First-principles data

Sc6Sb3AsSe2 (C2/m, #12), (010) surface, 11.8 Å slab / r²SCAN / N(E) within ~0.2 eV of E_F: 0.504 states/eV per atom
Ni4ScMg (F-43m, #216), Mn-for-Ni substitution, site fraction 1/16 / r2SCAN+rVV10 / N(E) within ~0.4 eV of E_F: 0.720 states/eV per atom / near-E_F spin polarization: -10.89 % / total magnetization of the cell: 5.037 μ_B / max. atomic spin moment m_s: 3.409 μ_B
3R-copper aluminum dioxide, Ga-for-Cu substitution, site fraction 1/7 / r²SCAN / ΔE_sub: 0.5 eV
Co3Cu4 (I4mm), (100) surface, 3.7 Å film / r²SCAN (remark: doubtful) / near-E_F spin polarization: -42.27 %
InRh2Hf2 (P4/mbm, #127), (100) surface, 11.3 Å slab / HSEsol (remark: doubtful) / N(E) within ~0.2 eV of E_F: 0.376 states/eV per atom
Ag3K3Sb2 (R-3m, #166) / vdW-DF3-opt2 (remark: doubtful) / m_h* (harmonic average over directions): 0.550 m₀
GaZnFe2 (P4/mmm, #123) / MGGAC / N(E) within ~0.4 eV of E_F: 0.493 states/eV per atom / near-E_F spin polarization: -35.33 % / max. atomic spin moment m_s: 2.806 μ_B
distrontium stannate (Cmce, #64) / DFT-LDA / calculated max. energy gap near E_F: 2.911 eV / calculated E_gap (HOMO-LUMO): 2.911 eV [lab value: optical gap 4.6 eV (roughly, at an unstated temperature, by optical absorption)]
gadolinium sesquioxide, thin (11-20)-oriented layer, thickness t ≈ 7 Å / GGA-PBEsol / calculated electronic band gap: 2.3 eV
Ti6TaCo5 (Immm), (001) surface, 18.9 Å film / r²SCAN (remark: doubtful) / net spin moment: 0.2 Bohr magnetons per atom
Pt2Ni3Al5 (P4/mmm), neutral Ni vacancy (8-fold site), 40-atom cell / GGA-PBEsol / N(E) within ~0.4 eV of E_F: 0.400 states/eV per atom
CoNi3 (Imm2), (100) surface, 3.7 Å film / DFT-LDA (remark: doubtful) / N(E) within ~0.2 eV of E_F: 1.811 states/eV per atom / near-E_F spin polarization: -77.03 %
Ni2SrGe2 (I4/mmm, #139), (101) surface, 15.3 Å slab / GGA-PBEsol / N(E) within ~0.2 eV of E_F: 0.560 states/eV per atom
ordered Ga0.6Al0.4As (I-4m2, #119) / HSE03 / calculated electronic band gap: 1.7 eV [lab value: Ga0.6Al0.4As (alloy, F-43m): band gap 1.92 eV (film, 296 K, band-edge photoluminescence peak energy, composition by AES)]
WP4 (C2/c), (001) surface, 8.1 Å film / r2SCAN+SOC / E_surf: 1.1 J m-2
ZnAuHf4N2 (P-6m2, #187) / HSE / N(E) within ~0.2 eV of E_F: 0.330 states/eV per atom
AlAuNiZr (P-3m1, #164), (10-10) surface, 3.7 Å slab / GGA-PBEsol / calculated electronic band gap: 0.0 eV
ScOF (P41212), S substituting for O, 1 in 16 / DFT-LDA (remark: doubtful: it includes the strain energy of another functional's geometry) / ΔE_sub: 4.4 eV
AlHfNbO6 (P42nm), (100) surface, 9.3 Å film / HSE / electron affinity χ: 4.5 eV
GaMnTiC (P-6m2, #187) / r²SCAN (remark: doubtful) / near-E_F spin polarization: 8.13 %
Sn2GaFe3 (P6/mmm, #191), neutral Fe vacancy, 36-atom supercell / r²SCAN / total magnetization of the cell: 2.083 μ_B / max. atomic spin moment m_s: 2.551 μ_B
Mo4ReS5Se5 (P1) / TM / N(E) within ~0.4 eV of E_F: 0.460 states/eV per atom / near-E_F spin polarization: 3.65 % / max. atomic spin moment m_s: 0.316 μ_B
OsKOBr4, ultrathin sheet / HSE (remark: doubtful: this k-mesh is coarse for a metal) / WF: 6.8 eV
Ga3In4N7 (R3m, #160), neutral In-on-Ga antisite (site 1 of 3), 42-atom cell, μ_i = μ_i(pure element) / r²SCAN / energy of formation: 0.8 eV
Co4Cr (C2/m, #12), neutral interstitial H atom, 30-atom simulation cell, Co-rich chemical potentials / r²SCAN (remark: doubtful: the cells may be in different spin or electronic states, so their differences needn't come from the stated change) / energy of formation: 0.1 eV
AuIn (P63/mmc), (10-10) surface, 14.9 Å film / PET-OMat-S (machine-learned potential) / E_surf: 0.5 J m-2
AlZn2Ca5 (Fmmm, #69), neutral Al-on-Zn antisite, 32-atom cell, μ_i = μ_i(pure element) / GGA-PBEsol / energy of formation: 0.1 eV
Cd2Au4Ca (I4/mmm, #139) / GGA-PBEsol / N(E) within ~0.2 eV of E_F: 0.273 states/eV per atom
La2CuAl6Si4 (R-3m), Ca substituting for La, 1 in 8 / GGA-PBEsol / N(E) within ~0.4 eV of E_F: 0.282 states/eV per atom
Nb3S4 (P-3m1, #164) / MACE-MPA-0 (machine-learned potential) (remark: doubtful: it includes the strain energy of another functional's geometry) / heat of formation: -1.1 eV per atom
AgBaSb, thin (100)-oriented layer, ~7 Å thick, indexed on the ordered crystal's axes, outermost Ag replaced by Li / GGA-PBEsol / WF: 3.2 eV
ordered NbSnTe2.5S0.5Se (Cm, #8) / r2SCAN+D3(BJ) / crystallographic density D_x: 6.091 g/cc / average nearest-neighbour interatomic distance: 2.670 Å / lattice constant a: 13.06 Å / b: 7.394 Å / c lattice constant: 9.600 Å / conventional unit-cell parameter β: 132.6 °